Calculated properties

When a (312)-oriented surface of MgZn4Te5 (magnesium zinc telluride) (I-4) is calculated with HSE06, as a correction to r2SCAN+rVV10, the HSE06 ionisation potential (IP) is 5.78 eV and the E_vac − EC (HSE06) is 3.28 eV.
We ran r2SCAN+rVV10 on ZnGeAsP (Cc) and found that its net magnetization is 0.00 μB per atom.
When Bi2HgSe4 (C2/m) is calculated with r2SCAN+rVV10, the net magnetization is 0.00 μB per atom.
When a (110)-oriented surface of Er2TeO6 (P42/mnm) is calculated with r²SCAN, the surface energy per unit area is 1.25 J/m².
We ran HSE06 on BiAlTeO6 (P312) and found that its Heyd–Scuseria–Ernzerhof (HSE06) bulk modulus B is 158 GPa, its elastic shear modulus μ at the HSE06 level is 79 GPa and its HSE06 Young's modulus is 203 GPa.
When interstitial H in Ti2SiC (P63/mmc) is calculated with GGA-PBEsol, the binding energy of a single interstitial H atom is -0.21 eV, the ΔV on adding one H atom is 0.8 Å³ and the M_tot(host cell + one H atom) − M_tot(host cell) is 0.00 Bohr magnetons.
When a (010)-oriented surface of LiTeBr4 (Cccm) is calculated with r2SCAN+rVV10, the surface energy per unit area is 0.24 J/m².
When CaPbTe2 (R-3m) is calculated with r2SCAN, over all directions, the average electron effective mass is 0.32 m₀.
When Gd3NCl6 (P-1) is calculated with PBEsol ΔSCF, scaled to measurement, the position of the lowest-energy 4f-5d absorption band of trivalent cerium is 3.18 eV and the Ce³⁺ 5d → 4f emission band position is 2.82 eV.
When ZrSi2O6 (C2/c) is calculated with r²SCAN, the theoretical density is 3.50 g/cm^3, the energy above the convex hull of competing phases is 58 meV per atom and the crystal binding energy relative to isolated atoms is 6.77 eV per atom.
We ran B3LYP on Ba7ZnW8O32 (barium zinc tungsten oxide) (P1) (ISPIN = 1) and found that its volume is 17.4 Å³ per atom.
When In2Te (indium telluride) (P-3m1) is calculated with r2SCAN+rVV10, the volume is 34.4 Å³ per atom.